formula & symmetry & case & functional & remark & result & measured \\
\hline
CaB2O4 & Cccm & - & PBEsol+D3(BJ) & - & calculated lowest direct band-gap energy E$_{dir}$ 5.547 eV & - \\
CClN & Pmmn & under 1.5 GPa & HSE06+D3 & - & calculated lowest direct band-gap energy E$_{dir}$ 7.442 eV & - \\
AlGaCdSSe$_3$ & P1 & (001)-plane biaxial strain: -2% & HSE12 & - & calculated lowest direct band-gap energy E$_{dir}$ 3.357 eV; energy relative to the unstrained structure 3.020 meV atom⁻¹; average in-plane normal stress (+ tensile, − compressive) -0.986 GPa & - \\
HgCdMgSe$_3$ & Cm & - & M06-2X & - & calculated lowest direct band-gap energy E$_{dir}$ 3.805 eV & - \\
CdLi$_2$I$_4$ & P$\bar{4}$2m & - & DFT-HSE06 & - & calculated lowest direct band-gap energy E$_{dir}$ 3.658 eV & - \\
1:2 ordered perovskite barium calcium tantalate & - & shear strain of +4.5% between the [1$\bar{1}$00] and [11$\bar{2}$0] directions & DFT-r2SCAN & - & calculated lowest direct band-gap energy E$_{dir}$ 3.956 eV & - \\
ordered Sn$_{0.1}$Si$_{0.9}$ & I$\bar{4}$ & keeping the GeSi$_9$ lattice & TASK & - & calculated lowest direct band-gap energy E$_{dir}$ 1.681 eV & - \\
CdAg$_2$GeSe$_3$Te & Cm & (010)-plane biaxial strain: -0.8% & HSEsol & - & calculated lowest direct band-gap energy E$_{dir}$ 0.695 eV; energy relative to the unstrained structure 0.885 meV atom⁻¹; average in-plane normal stress (+ tensile, − compressive) -0.662 GPa & - \\
TiSnO$_3$ & P2$_1$/m & (010)-plane biaxial strain: -2.4% & TASK & - & calculated lowest direct band-gap energy E$_{dir}$ 2.726 eV & - \\
Al$_2$InN$_3$ & P$\bar{3}$m1 & - & PBEsol+D3 & - & calculated lowest direct band-gap energy E$_{dir}$ 2.979 eV & - \\
InGaP2 & Cmmm & at 1.5 GPa & DFT-HSE06 & - & calculated lowest direct band-gap energy E$_{dir}$ 1.882 eV & Ga0.5In0.5P (alloy, F-43m) at ambient pressure: band gap = 1.9 eV (298 K, direct, random alloy (disordered Ga/In)) \\
gallium monoarsenide & - & - & DFT (LDA) & - & calculated lowest direct band-gap energy E$_{dir}$ 0.309 eV & band gap = 1.42 eV (cubic, direct) \\
zircon-type ScVO4 & I41/amd & - & DFT-HSE06 & - & calculated lowest direct band-gap energy E$_{dir}$ 4.252 eV & optical gap = 3.49 eV (77 K, lowest band of the luminescence excitation spectrum) \\
GaCdAsS & R3m & (0001)-plane biaxial strain: -2% & evGW0@PBEsol & - & calculated lowest direct band-gap energy E$_{dir}$ 1.432 eV & - \\
BiGaSe3 & R3m & - & r²SCANh & - & calculated lowest direct band-gap energy E$_{dir}$ 1.236 eV & - \\
ordered Sn$_{0.125}$Si$_{0.375}$Ge$_{0.5}$ & Pm & - & DFT-HSE06 & - & calculated lowest direct band-gap energy E$_{dir}$ 1.009 eV & - \\
wurtzite zinc monoselenide & - & (11$\bar{2}$0) biaxial strain, ε$_∥$ = +2%, ε$_⊥$ = 0 & evGW0@r²SCAN & - & calculated lowest direct band-gap energy E$_{dir}$ 2.552 eV & unstrained ZnSe (wurtzite, P63mc): band gap = 2.8 eV (300 K, direct) \\
HfMnO$_3$ & R$\bar{3}$ & - & DFT-PBEsol & - & calculated lowest direct band-gap energy E$_{dir}$ 2.176 eV & - \\
ordered PbZr$_{0.5}$Ti$_{0.5}$O$_3$ & Cm & (010) biaxial strain, ε$_∥$ = -4.5%, ε$_⊥$ = 0 & MS1 & - & calculated lowest direct band-gap energy E$_{dir}$ 2.569 eV & - \\
ordered Hg$_{0.5}$Zn$_{0.5}$S$_{0.25}$Te$_{0.75}$ & Pm & under 4 GPa & mBJ & - & calculated lowest direct band-gap energy E$_{dir}$ 0.403 eV & - \\
AgCuS$_4$O$_{10}$ & P$\bar{1}$ & - & HSE06+D3(BJ) & - & calculated lowest direct band-gap energy E$_{dir}$ 0.280 eV & - \\
InAuTi & F$\bar{4}$3m & - & DFT-HSE06 & - & calculated lowest direct band-gap energy E$_{dir}$ 1.175 eV; orientationally averaged effective hole mass (harmonic average) 1.126 m_0 & - \\
AlBP$_2$ & P3m1 & +2% uniaxial deformation along [11$\bar{2}$0] & SCAN0 & - & calculated lowest direct band-gap energy E$_{dir}$ 2.825 eV & - \\
WHf$_3$O$_8$ & Immm & keeping the Ir$_3$WO$_8$ lattice & HSE12 & doubtful & calculated lowest direct band-gap energy E$_{dir}$ 1.122 eV & - \\
TaPO & P2$_1$/c & - & TASK & doubtful: the gap is so narrow that the bands may be crossed or inverted & calculated lowest direct band-gap energy E$_{dir}$ 0.143 eV & - \\
CdAg$_2$SiSe$_3$Te & Cm & (100) biaxial strain, ε$_∥$ = +3%, ε$_⊥$ = 0 & DD-PBE0 & - & calculated lowest direct band-gap energy E$_{dir}$ 1.054 eV & - \\
BaAs$_3$ & C2/m & - & HISS+SOC & doubtful & calculated lowest direct band-gap energy E$_{dir}$ 0.427 eV & - \\
B$_3$PAsSb & P3m1 & - & HISS & - & calculated lowest direct band-gap energy E$_{dir}$ 2.586 eV & - \\
Al$_2$BP$_2$As & I$\bar{4}$m2 & uniaxial [100] strain of +2%, laterally clamped & WC & - & calculated lowest direct band-gap energy E$_{dir}$ 0.677 eV & - \\
monoclinic BaCO3 & P21/m & at 12 GPa & LC-ωPBE+SOC & - & calculated lowest direct band-gap energy E$_{dir}$ 12.56 eV & - \\
full-Heusler AlFe$_2$Ta & Fm$\bar{3}$m & - & TASK & - & calculated lowest direct band-gap energy E$_{dir}$ 0.697 eV & - \\
ordered Zn$_{0.25}$Cd$_{0.5}$Hg$_{0.25}$Se & Pmm2 & - & rMS-RPBEl & - & calculated lowest direct band-gap energy E$_{dir}$ 0.409 eV & - \\